First-principles data

Q: What does r2SCAN meta-GGA give for Ti2Co3Sn [P-3m1]?
A: The largest site-resolved magnetic moment is 1.43 μB, the J_s is 0.42 T, the absolute DOS spin polarization at E_F is 100 % and the FM stabilisation energy against the most favourable competing order is 46 meV per magnetic atom.

In experiments on KLiTe (P4/nmm), the volume is 30.12 Å³/atom (diffraction).
Task: estimate the r2SCAN meta-GGA result for KLiTe [P4/nmm].
Answer: atomic volume 30.1 Å³ per atom